Relaxed structures from a DFT study of interstitial Cr in Te (P3121)

They can include metastable forms and reference structures, such as a clean host or a free molecule. Learned potentials proposed many of the starting structures, and made any amorphous part.

A periodic cell (CrTe54, atomic moments summing to 3.3 μB), relaxed in r2SCAN+rVV10:
55
Lattice="-13.4167 0 0 -6.7084 -11.6192 0 -6.7084 3.8731 11.8911" pbc="T T T"
Te -14.11 -8.946 0.014
Te -5.05 -1.044 0.021
Cr -16.528 -10.361 1.271
Te -10.027 -3.882 1.938
Te -12.286 -7.779 1.971
Te -7.769 -7.732 1.962
Te -16.756 -7.612 2.011
Te -14.455 -3.841 1.982
Te -5.551 -3.838 1.988
Te -12.222 -0.037 2.02
Te -3.209 0.03 1.997
Te -7.661 0.026 2.238
Te -9.555 -6.706 3.881
Te -11.744 -2.854 3.928
Te -7.329 -2.85 3.946
Te -16.209 -2.801 3.939
Te -13.984 -6.721 3.95
Te -18.551 -6.648 3.987
Te -13.989 1.088 3.969
Te -4.909 1.094 3.978
Te -9.463 1.103 4.163
Te -9.546 -8.856 5.877
Te -20.746 -4.983 5.947
Te -16.244 -4.914 5.948
Te -11.78 -4.94 5.924
Te -18.485 -1.075 5.944
Te -18.523 -8.82 5.96
Te -13.977 -8.807 5.988
Te -9.561 -1.118 6.047
Te -14.015 -1.031 5.96
Te -21.12 -7.759 7.836
Te -16.68 -7.72 7.93
Te -12.157 -7.724 7.93
Te -18.967 -3.874 7.922
Te -14.453 -3.836 7.918
Te -9.98 -3.816 7.898
Te -16.728 -0.008 7.93
Te -12.206 0.067 7.923
Te -7.722 0.005 7.974
Te -22.923 -6.658 9.718
Te -11.732 -2.704 9.793
Te -18.563 0.964 9.836
Te -18.438 -6.719 9.888
Te -13.944 -6.7 9.871
Te -20.736 -2.895 9.875
Te -16.227 -2.824 9.869
Te -13.977 1.123 9.861
Te -9.512 1.117 9.893
Te -16.285 2.887 11.706
Te -16.25 -4.944 11.875
Te -11.797 -4.882 11.859
Te -18.544 -1.12 11.872
Te -14.009 -1.009 11.867
Te -9.535 -0.987 11.87
Te -7.304 2.806 11.851

A periodic cell (CrTe54, charge +1, atomic moments summing to 4 μB), relaxed in r2SCAN+rVV10 with forces of up to 0.11 eV/Å left:
55
Lattice="-13.4167 0 0 -6.7084 -11.6192 0 -6.7084 3.8731 11.8911" pbc="T T T"
Te -9.575 -8.809 0.012
Te -11.802 -4.944 0.016
Te -5.055 -1.066 0.012
Cr -16.319 -10.075 0.818
Te -12.205 -7.698 2.036
Te -7.821 -7.735 2.011
Te -16.732 -7.56 2.034
Te -10.005 -3.891 2
Te -5.53 -3.885 1.991
Te -14.456 -3.82 1.991
Te -12.243 0.026 1.995
Te -3.271 0.015 1.994
Te -7.699 -0.047 2.068
Te -14.011 -6.671 3.949
Te -16.232 -2.806 3.938
Te -18.55 -6.677 4.027
Te -9.568 -6.723 3.965
Te -7.288 -2.905 3.964
Te -11.75 -2.836 3.954
Te -9.494 1.016 4.008
Te -5.03 1.038 3.958
Te -14.001 1.056 3.958
Te -22.973 -8.867 5.946
Te -14.024 -1.068 5.947
Te -18.483 -8.831 5.958
Te -14.024 -8.792 5.953
Te -20.737 -4.998 5.977
Te -16.263 -4.918 5.963
Te -11.806 -4.94 5.956
Te -18.501 -1.083 5.958
Te -9.544 -1.089 5.983
Te -21.103 -7.812 7.864
Te -16.675 -7.726 7.935
Te -12.236 -7.728 7.928
Te -18.94 -3.856 7.93
Te -9.992 -3.879 7.925
Te -14.489 -3.843 7.939
Te -16.711 -0.008 7.936
Te -12.209 0.003 7.916
Te -7.735 0.029 7.935
Te -22.933 -6.808 9.814
Te -20.713 -2.754 9.834
Te -11.725 -2.737 9.825
Te -18.455 -6.722 9.874
Te -13.999 -6.679 9.876
Te -16.257 -2.819 9.889
Te -18.476 1.027 9.883
Te -13.962 1.028 9.872
Te -9.505 1.104 9.876
Te -20.647 -4.854 11.868
Te -11.866 -4.811 11.871
Te -14.018 -1.071 11.888
Te -9.524 -0.983 11.874
Te -16.266 2.711 11.851
Te -7.309 2.832 11.882

A periodic cell (CrTe54, charge +1, atomic moments summing to 4 μB), relaxed in r2SCAN+rVV10 with forces of up to 0.17 eV/Å left:
55
Lattice="-13.4167 0 0 -6.7084 -11.6192 0 -6.7084 3.8731 11.8911" pbc="T T T"
Te -9.572 -8.814 0.016
Te -11.789 -4.928 0.016
Te -7.312 -4.945 0.003
Te -5.064 -1.066 0.01
Te -0.631 -1.073 0.002
Cr -16.243 -10.012 0.734
Te -12.174 -7.682 2.042
Te -7.818 -7.737 2.014
Te -16.729 -7.576 2.043
Te -10.009 -3.872 2.005
Te -5.526 -3.885 1.991
Te -14.468 -3.84 1.989
Te -12.278 0.01 2
Te -3.279 0.011 1.994
Te -7.724 -0.032 2.065
Te -13.999 -6.671 3.948
Te -16.238 -2.818 3.938
Te -18.56 -6.676 4.03
Te -9.558 -6.715 3.971
Te -7.276 -2.898 3.966
Te -11.766 -2.829 3.953
Te -14.024 1.048 3.962
Te -9.525 1.036 3.999
Te -5.031 1.046 3.96
Te -14.025 -8.797 5.949
Te -22.964 -8.859 5.955
Te -18.491 -8.835 5.954
Te -20.716 -4.983 5.981
Te -16.266 -4.931 5.962
Te -11.805 -4.938 5.959
Te -18.486 -1.072 5.962
Te -14.039 -1.074 5.956
Te -9.562 -1.071 5.977
Te -21.089 -7.813 7.869
Te -16.673 -7.742 7.93
Te -12.244 -7.737 7.93
Te -14.486 -3.858 7.94
Te -9.999 -3.877 7.926
Te -18.905 -3.844 7.927
Te -16.699 0.006 7.944
Te -12.223 0 7.921
Te -7.746 0.025 7.931
Te -22.936 -6.806 9.808
Te -11.736 -2.761 9.833
Te -20.688 -2.732 9.821
Te -18.446 -6.728 9.87
Te -14.013 -6.708 9.883
Te -16.247 -2.826 9.89
Te -18.477 1.04 9.887
Te -13.971 1.029 9.881
Te -9.519 1.083 9.878
Te -20.59 -4.823 11.853
Te -11.867 -4.841 11.879
Te -9.537 -1.016 11.873
Te -16.28 2.725 11.867

A periodic cell (CrTe54, charge +4), relaxed in HSE06:
55
Lattice="-13.4167 0 0 -6.7084 -11.6192 0 -6.7084 3.8731 11.8911" pbc="T T T"
Te -9.529 -8.838 0.023
Te -7.244 -5.009 0.013
Te -16.138 -4.949 0.026
Te -11.762 -4.866 0.009
Cr -16.019 -9.984 0.072
Te -14.025 -1.097 0.054
Te -5.07 -1.025 0.09
Te -9.614 -0.899 0.165
Te -16.636 -8.043 1.868
Te -7.88 -7.776 2.017
Te -12.261 -7.711 2.002
Te -14.45 -3.86 2.017
Te -10.064 -3.927 2.015
Te -5.488 -3.941 1.968
Te -3.286 0.011 2.028
Te -12.372 -0.002 2.056
Te -7.947 0.22 2.086
Te -9.604 -6.76 3.939
Te -14.003 -6.728 3.943
Te -11.768 -2.863 3.95
Te -7.178 -2.93 3.909
Te -16.197 -2.848 3.959
Te -14.083 0.983 4.045
Te -4.997 1.051 3.988
Te -9.714 1.181 4.067
Te -18.806 -6.577 4.327
Te -14.021 -8.817 5.921
Te -20.556 -4.972 5.903
Te -11.831 -4.948 5.913
Te -22.922 -8.822 5.958
Te -16.188 -4.891 5.988
Te -14.039 -1.093 6.001
Te -18.405 -0.982 5.984
Te -9.613 -1.001 6.011
Te -18.6 -8.752 6.117
Te -21.074 -7.797 7.815
Te -10.059 -3.791 7.836
Te -12.334 -7.765 7.888
Te -18.787 -3.82 7.948
Te -16.669 -7.793 7.981
Te -14.501 -3.876 7.964
Te -16.697 0.032 7.983
Te -12.298 -0.02 7.973
Te -7.824 0.026 7.954
Te -23.03 -6.393 9.535
Te -20.667 -2.701 9.749
Te -18.388 -6.811 9.929
Te -14.009 -6.794 9.911
Te -16.251 -2.872 9.912
Te -11.742 -2.812 9.886
Te -18.428 1.085 9.923
Te -13.984 0.955 9.973
Te -9.513 1.01 9.96
Te -20.459 -4.839 11.667
Te -25.13 -4.993 11.842

A periodic cell (CrTe54, charge +4, net moment 2 μB), relaxed in HSE06 with forces of up to 0.15 eV/Å left:
55
Lattice="-13.4167 0 0 -6.7084 -11.6192 0 -6.7084 3.8731 11.8911" pbc="T T T"
Te -9.527 -8.781 0.033
Te -5.139 -8.566 0.018
Te -7.272 -4.958 0.009
Te -11.777 -4.934 0.032
Te -5.052 -1.044 0.016
Cr -16.206 -9.831 0.552
Te -12.217 -7.661 2.047
Te -7.847 -7.739 2.039
Te -16.798 -7.546 2.038
Te -10.031 -3.901 2.003
Te -5.539 -3.904 1.983
Te -14.486 -3.813 1.98
Te -7.92 -0.078 1.971
Te -12.287 0.023 1.984
Te -3.333 0.018 1.988
Te -14.03 -6.691 3.954
Te -9.543 -6.745 4.005
Te -11.735 -2.862 3.971
Te -7.246 -2.947 3.962
Te -16.202 -2.82 3.972
Te -9.576 0.924 4.002
Te -5.018 1.039 3.974
Te -13.971 1.062 3.962
Te -18.591 -6.679 4.107
Te -14.074 -8.802 5.902
Te -18.453 -1.02 5.95
Te -13.991 -1.026 5.94
Te -22.886 -8.812 6
Te -18.536 -8.779 6.024
Te -20.659 -4.985 5.959
Te -16.218 -4.882 5.975
Te -11.797 -4.918 5.964
Te -9.546 -1.112 5.968
Te -12.345 -7.782 7.864
Te -16.712 -7.744 7.935
Te -10.037 -3.909 7.921
Te -18.911 -3.85 7.904
Te -14.492 -3.841 7.941
Te -16.712 -0.01 7.928
Te -12.239 -0.007 7.929
Te -7.791 0.021 7.905
Te -21.088 -7.813 7.958
Te -23.068 -6.99 9.839
Te -20.655 -2.718 9.806
Te -11.702 -2.722 9.811
Te -18.413 -6.747 9.909
Te -13.95 -6.702 9.886
Te -16.213 -2.853 9.918
Te -18.445 0.982 9.912
Te -13.946 0.973 9.911
Te -9.49 1.084 9.89
Te -20.473 -4.75 11.797
Te -22.891 -0.96 11.864
Te -16.379 2.562 11.861
Te -7.286 2.861 11.876

A periodic cell (CrTe54, charge +4, net moment 4 μB), relaxed in HSE06 with forces of up to 0.14 eV/Å left:
55
Lattice="-13.4167 0 0 -6.7084 -11.6192 0 -6.7084 3.8731 11.8911" pbc="T T T"
Te -9.526 -8.776 0.034
Te -5.13 -8.547 0.014
Te -7.257 -4.973 0.003
Te -11.776 -4.94 0.03
Te -5.041 -1.051 0.014
Cr -16.176 -9.791 0.515
Te -7.851 -7.733 2.043
Te -16.793 -7.54 2.035
Te -10.029 -3.918 2.017
Te -5.527 -3.908 1.976
Te -14.473 -3.811 1.973
Te -7.962 -0.064 1.953
Te -12.305 0.042 2.002
Te -3.316 0.015 1.981
Te -12.206 -7.656 2.063
Te -14.024 -6.688 3.956
Te -9.554 -6.748 4.016
Te -7.224 -2.961 3.961
Te -11.737 -2.859 3.966
Te -16.192 -2.811 3.962
Te -9.596 0.91 4.005
Te -5.001 1.03 3.976
Te -13.997 1.068 3.974
Te -18.592 -6.673 4.109
Te -14.076 -8.801 5.898
Te -18.434 -1.02 5.948
Te -14.004 -1.03 5.946
Te -22.902 -8.817 6.018
Te -18.542 -8.782 6.023
Te -20.651 -4.98 5.968
Te -16.219 -4.872 5.97
Te -11.794 -4.913 5.96
Te -9.563 -1.125 5.961
Te -12.356 -7.779 7.864
Te -16.716 -7.741 7.925
Te -18.895 -3.853 7.909
Te -10.043 -3.9 7.922
Te -14.49 -3.836 7.938
Te -16.688 -0.008 7.933
Te -12.246 -0.005 7.932
Te -7.795 0.008 7.887
Te -21.102 -7.813 7.97
Te -20.651 -2.712 9.796
Te -11.697 -2.709 9.801
Te -23.082 -7.04 9.874
Te -18.411 -6.756 9.908
Te -13.954 -6.688 9.888
Te -16.203 -2.845 9.916
Te -18.45 0.97 9.902
Te -13.953 0.965 9.917
Te -9.479 1.084 9.881
Te -20.445 -4.751 11.787
Te -9.466 -0.95 11.855
Te -16.428 2.511 11.882
Te -7.298 2.886 11.887

A periodic cell (CrTe54, charge +3, net moment 3 μB), relaxed in DD-RSH-CAM:
55
Lattice="-13.4167 0 0 -6.7084 -11.6192 0 -6.7084 3.8731 11.8911" pbc="T T T"
Te -5.239 -8.661 0.023
Te -7.303 -4.964 0.017
Te -11.773 -4.886 0.017
Te -9.616 -1.257 0.009
Te -5.072 -1.076 0.014
Te -0.655 -1.074 0.004
Te -9.558 -8.783 0.051
Cr -16.129 -9.698 0.454
Te -16.84 -7.528 2.047
Te -10.017 -3.859 2.018
Te -5.518 -3.9 1.986
Te -14.482 -3.849 1.981
Te -7.78 -0.075 1.978
Te -12.325 -0.019 2
Te -3.31 0.001 1.99
Te -7.838 -7.722 2.06
Te -12.12 -7.62 2.082
Te -14.026 -6.678 3.932
Te -9.539 -6.706 4.032
Te -7.238 -2.881 3.955
Te -16.222 -2.833 3.956
Te -11.769 -2.839 3.978
Te -9.514 0.902 3.98
Te -14.02 1.027 3.968
Te -5.015 1.059 3.973
Te -18.636 -6.633 4.117
Te -14.071 -8.821 5.896
Te -18.475 -1.036 5.949
Te -22.912 -8.812 6.01
Te -18.575 -8.808 6
Te -20.635 -4.96 5.97
Te -11.847 -4.952 5.971
Te -16.254 -4.923 5.972
Te -9.561 -1.153 5.951
Te -14.051 -1.084 5.96
Te -21.018 -7.802 7.92
Te -16.703 -7.793 7.914
Te -12.349 -7.771 7.886
Te -14.486 -3.866 7.945
Te -10.078 -3.924 7.944
Te -18.828 -3.818 7.913
Te -16.706 0.011 7.935
Te -12.25 -0.033 7.925
Te -7.774 0 7.897
Te -23.004 -6.951 9.81
Te -20.605 -2.672 9.787
Te -18.395 -6.745 9.884
Te -14.013 -6.72 9.896
Te -16.231 -2.832 9.912
Te -11.759 -2.759 9.855
Te -13.959 0.99 9.91
Te -9.509 1.043 9.876
Te -18.448 1.057 9.903
Te -20.323 -4.729 11.784
Te -9.53 -1.016 11.868

A periodic cell (CrTe54, charge +2, net moment 4 μB), relaxed in DD-RSH-CAM:
55
Lattice="-13.4167 0 0 -6.7084 -11.6192 0 -6.7084 3.8731 11.8911" pbc="T T T"
Te -9.558 -8.789 0.047
Te -5.226 -8.653 0.018
Te -7.296 -4.969 0.017
Te -11.768 -4.886 0.018
Te -9.628 -1.28 0.016
Te -5.062 -1.071 0.026
Te -0.645 -1.079 0.001
Cr -16.123 -9.696 0.456
Te -16.833 -7.522 2.047
Te -10.015 -3.86 2.023
Te -5.506 -3.901 1.99
Te -14.473 -3.834 1.987
Te -7.799 -0.07 1.985
Te -12.33 -0.018 1.995
Te -3.296 0.008 2.002
Te -7.845 -7.727 2.06
Te -12.125 -7.61 2.087
Te -14.032 -6.678 3.933
Te -16.229 -2.827 3.943
Te -9.556 -6.72 4.033
Te -7.238 -2.901 3.952
Te -11.783 -2.838 3.965
Te -9.535 0.906 3.98
Te -14.038 1.022 3.957
Te -5.024 1.052 3.96
Te -18.637 -6.641 4.119
Te -14.066 -8.821 5.905
Te -22.907 -8.833 6.009
Te -18.567 -8.808 6.005
Te -20.631 -4.958 5.977
Te -16.246 -4.915 5.971
Te -11.838 -4.942 5.967
Te -14.046 -1.085 5.951
Te -9.558 -1.133 5.961
Te -18.462 -1.032 5.952
Te -21.024 -7.81 7.926
Te -16.69 -7.785 7.92
Te -12.345 -7.769 7.888
Te -14.491 -3.855 7.944
Te -10.068 -3.912 7.938
Te -18.824 -3.809 7.924
Te -16.69 0.012 7.941
Te -12.249 -0.029 7.921
Te -7.756 0.01 7.91
Te -23.012 -6.979 9.823
Te -11.767 -2.757 9.841
Te -20.611 -2.672 9.788
Te -18.394 -6.756 9.883
Te -14.031 -6.727 9.886
Te -16.242 -2.831 9.902
Te -18.46 1.045 9.887
Te -13.97 0.975 9.905
Te -9.512 1.051 9.868
Te -20.327 -4.726 11.787
Te -9.517 -0.998 11.869

A periodic cell (CrTe54, charge +1, net moment 5 μB), relaxed in DD-RSH-CAM:
55
Lattice="-13.4167 0 0 -6.7084 -11.6192 0 -6.7084 3.8731 11.8911" pbc="T T T"
Te -9.568 -8.802 0.007
Te -11.789 -4.949 0.015
Te -5.044 -1.061 0.005
Cr -16.452 -10.137 0.947
Te -12.248 -7.721 2.015
Te -7.831 -7.731 2.003
Te -16.778 -7.526 2.025
Te -10.014 -3.902 1.995
Te -5.541 -3.879 1.991
Te -14.461 -3.818 1.984
Te -12.285 0.014 2.007
Te -3.289 0.014 1.987
Te -7.697 -0.059 2.072
Te -16.217 -2.806 3.935
Te -18.549 -6.653 4.015
Te -14.003 -6.692 3.954
Te -9.572 -6.728 3.954
Te -11.734 -2.854 3.957
Te -7.283 -2.905 3.964
Te -5.026 1.024 3.959
Te -14.008 1.079 3.956
Te -9.458 0.987 4.05
Te -22.966 -8.85 5.934
Te -14.007 -1.03 5.938
Te -18.471 -8.792 5.951
Te -14.003 -8.78 5.962
Te -20.73 -4.983 5.974
Te -16.25 -4.891 5.955
Te -11.788 -4.926 5.952
Te -18.484 -1.077 5.958
Te -9.521 -1.097 6.006
Te -21.127 -7.805 7.864
Te -16.68 -7.716 7.924
Te -12.229 -7.723 7.93
Te -18.952 -3.874 7.934
Te -9.993 -3.87 7.919
Te -14.49 -3.836 7.924
Te -16.712 -0.016 7.931
Te -12.211 0.019 7.905
Te -7.731 0.016 7.945
Te -22.904 -6.825 9.803
Te -11.73 -2.716 9.801
Te -18.441 -6.734 9.872
Te -13.989 -6.682 9.873
Te -20.701 -2.811 9.86
Te -16.243 -2.836 9.883
Te -18.463 0.999 9.884
Te -13.953 1.022 9.871
Te -9.482 1.1 9.876
Te -11.888 -4.757 11.848
Te -20.659 -4.903 11.866
Te -14.006 -1.057 11.887
Te -9.518 -0.96 11.873
Te -16.252 2.706 11.851
Te -7.311 2.854 11.876

A periodic cell (CrTe54, net moment 4 μB), relaxed in DD-RSH-CAM:
55
Lattice="-13.4167 0 0 -6.7084 -11.6192 0 -6.7084 3.8731 11.8911" pbc="T T T"
Te -9.524 -8.817 0.029
Te -7.319 -4.895 0.038
Te -2.833 -4.856 0.02
Te -13.968 -1.053 0.034
Te -5.08 -1.031 0.041
Cr -15.942 -10.353 0.075
Te -11.772 -4.987 0.084
Te -9.609 -1.353 0.167
Te -7.758 -7.789 2.003
Te -16.74 -7.653 2.02
Te -5.566 -3.857 2.023
Te -14.466 -3.848 2.012
Te -12.16 -0.041 2.013
Te -3.273 0.01 2.009
Te -12.168 -7.715 2.105
Te -10.023 -4.12 2.126
Te -7.876 -0.058 2.111
Te -13.963 1.043 3.925
Te -9.537 -6.782 3.963
Te -18.488 -6.697 3.977
Te -13.951 -6.705 4.018
Te -11.766 -2.905 3.98
Te -7.28 -2.932 4.027
Te -16.21 -2.818 3.964
Te -5.009 1.044 3.973
Te -9.625 1.061 3.994
Te -22.945 -8.926 5.949
Te -18.512 -8.85 5.973
Te -14.09 -8.873 5.952
Te -20.698 -5.009 6.005
Te -16.249 -4.926 5.975
Te -11.786 -4.92 6.011
Te -18.481 -1.054 5.982
Te -9.666 -1.058 6.015
Te -14.005 -1.016 5.955
Te -21.165 -7.812 7.882
Te -16.713 -7.775 7.93
Te -12.255 -7.825 7.912
Te -18.937 -3.837 7.937
Te -14.499 -3.849 7.949
Te -10.074 -3.511 7.859
Te -16.724 -0.005 7.977
Te -7.812 0.039 7.957
Te -12.3 0.132 7.958
Te -23.092 -6.468 9.342
Te -20.685 -2.662 9.806
Te -11.811 -2.571 9.819
Te -18.434 -6.733 9.89
Te -13.938 -6.746 9.899
Te -16.233 -2.839 9.913
Te -18.459 1.018 9.937
Te -14.086 1.14 9.937
Te -9.535 1.106 9.927
Te -20.499 -4.726 11.809
Te -11.732 -4.768 11.874

A periodic cell (CrTe54, charge +4), relaxed in DD-RSH-CAM:
55
Lattice="-13.4167 0 0 -6.7084 -11.6192 0 -6.7084 3.8731 11.8911" pbc="T T T"
Te -9.573 -8.778 0.047
Te -5.167 -8.691 0.022
Te -11.791 -4.904 0.021
Te -7.286 -4.944 0.012
Te -9.646 -1.169 0.013
Cr -16.087 -9.823 0.518
Te -7.841 -7.721 2.047
Te -16.773 -7.57 1.994
Te -14.491 -3.853 1.963
Te -10.035 -3.876 2.009
Te -5.481 -3.904 1.979
Te -12.285 -0.008 2.003
Te -7.811 -0.046 1.982
Te -3.325 -0.001 1.978
Te -12.156 -7.657 2.065
Te -14.023 -6.7 3.932
Te -9.547 -6.712 4.025
Te -7.204 -2.918 3.952
Te -16.208 -2.84 3.976
Te -11.744 -2.841 3.998
Te -9.554 0.926 4.001
Te -13.984 1.041 3.966
Te -5.005 1.06 3.986
Te -18.571 -6.657 4.09
Te -14.085 -8.824 5.908
Te -18.482 -1.055 5.946
Te -14.042 -1.072 5.949
Te -22.926 -8.807 6.019
Te -18.571 -8.834 5.995
Te -20.65 -4.972 5.963
Te -11.861 -4.967 5.987
Te -16.273 -4.944 5.971
Te -9.583 -1.152 5.953
Te -21.052 -7.781 7.937
Te -16.726 -7.77 7.91
Te -12.332 -7.774 7.882
Te -14.505 -3.871 7.939
Te -18.854 -3.842 7.918
Te -16.723 0.01 7.933
Te -12.23 -0.028 7.923
Te -7.78 0 7.892
Te -10.076 -3.944 7.95
Te -23.002 -6.83 9.823
Te -20.648 -2.702 9.791
Te -18.415 -6.713 9.883
Te -13.987 -6.694 9.884
Te -16.218 -2.822 9.935
Te -11.743 -2.755 9.876
Te -13.927 1.007 9.895
Te -18.446 1.067 9.921
Te -9.495 1.086 9.875
Te -20.433 -4.765 11.795
Te -9.53 -1.006 11.844
Te -11.792 2.817 11.886
Te -7.345 2.838 11.879

A periodic cell (CrTe54, charge +4, net moment 4 μB), relaxed in DD-RSH-CAM with forces of up to 0.12 eV/Å left:
55
Lattice="-13.4167 0 0 -6.7084 -11.6192 0 -6.7084 3.8731 11.8911" pbc="T T T"
Te -9.568 -8.777 0.044
Te -5.209 -8.65 0.024
Te -7.292 -4.961 0.015
Te -11.788 -4.908 0.018
Te -9.655 -1.256 -0.001
Te -5.074 -1.06 0.003
Te -0.646 -1.05 -0.001
Cr -16.127 -9.754 0.482
Te -10.031 -3.879 2.01
Te -5.504 -3.902 1.98
Te -14.482 -3.846 1.971
Te -7.825 -0.08 1.986
Te -12.309 -0.016 2.002
Te -3.314 0.004 1.983
Te -7.84 -7.728 2.054
Te -12.13 -7.633 2.072
Te -16.819 -7.528 2.051
Te -14.014 -6.68 3.943
Te -9.543 -6.704 4.031
Te -7.225 -2.905 3.957
Te -16.205 -2.819 3.963
Te -11.756 -2.841 3.984
Te -9.535 0.913 4
Te -13.998 1.035 3.976
Te -5.007 1.062 3.984
Te -18.604 -6.644 4.115
Te -14.082 -8.822 5.902
Te -18.477 -1.048 5.945
Te -22.924 -8.828 6.004
Te -18.566 -8.827 5.995
Te -20.67 -4.973 5.973
Te -11.852 -4.952 5.977
Te -16.256 -4.92 5.967
Te -9.593 -1.157 5.964
Te -14.047 -1.079 5.956
Te -21.031 -7.816 7.917
Te -16.708 -7.775 7.908
Te -12.335 -7.775 7.884
Te -14.498 -3.864 7.94
Te -10.065 -3.928 7.941
Te -18.852 -3.829 7.903
Te -16.711 0.004 7.936
Te -12.241 -0.034 7.927
Te -7.779 0.003 7.893
Te -23.007 -6.947 9.798
Te -20.613 -2.659 9.788
Te -18.398 -6.725 9.883
Te -13.991 -6.701 9.898
Te -16.215 -2.817 9.924
Te -11.741 -2.748 9.854
Te -18.451 1.044 9.914
Te -13.939 0.994 9.917
Te -9.497 1.076 9.881
Te -20.339 -4.721 11.773
Te -9.524 -0.999 11.853

A periodic cell (CrTe54, charge +4, net moment 2 μB), relaxed in DD-RSH-CAM with forces of up to 0.10 eV/Å left:
55
Lattice="-13.4167 0 0 -6.7084 -11.6192 0 -6.7084 3.8731 11.8911" pbc="T T T"
Te -9.55 -8.795 0.049
Te -5.216 -8.629 0.017
Te -7.297 -4.971 0.016
Te -11.759 -4.909 0.028
Te -5.073 -1.068 0.005
Cr -16.168 -9.771 0.499
Te -10.006 -3.867 2.02
Te -5.529 -3.896 1.981
Te -14.485 -3.842 1.973
Te -7.789 -0.073 1.981
Te -12.328 -0.008 1.994
Te -3.322 0.007 1.982
Te -7.836 -7.726 2.055
Te -12.139 -7.635 2.065
Te -16.817 -7.528 2.053
Te -14.028 -6.676 3.946
Te -9.542 -6.705 4.026
Te -7.244 -2.9 3.967
Te -16.223 -2.824 3.968
Te -11.765 -2.849 3.988
Te -9.516 0.91 3.984
Te -14.023 1.045 3.973
Te -5.03 1.063 3.968
Te -18.633 -6.637 4.107
Te -14.061 -8.83 5.894
Te -18.472 -1.041 5.945
Te -22.911 -8.823 5.997
Te -18.555 -8.807 5.996
Te -20.671 -4.965 5.985
Te -11.823 -4.957 5.979
Te -16.241 -4.926 5.981
Te -14.036 -1.083 5.953
Te -9.559 -1.148 5.958
Te -21.015 -7.805 7.913
Te -16.696 -7.776 7.921
Te -12.34 -7.77 7.884
Te -14.481 -3.864 7.945
Te -10.048 -3.917 7.943
Te -18.848 -3.828 7.908
Te -16.711 0.006 7.924
Te -12.249 -0.026 7.918
Te -7.785 0.012 7.901
Te -23.002 -6.948 9.798
Te -20.622 -2.669 9.801
Te -11.751 -2.743 9.842
Te -18.408 -6.733 9.881
Te -14.007 -6.706 9.893
Te -16.228 -2.832 9.922
Te -13.96 0.991 9.915
Te -18.457 1.05 9.913
Te -9.516 1.07 9.882
Te -20.368 -4.735 11.785
Te -9.514 -1.01 11.861
Te -16.32 2.604 11.878
Te -7.342 2.806 11.887
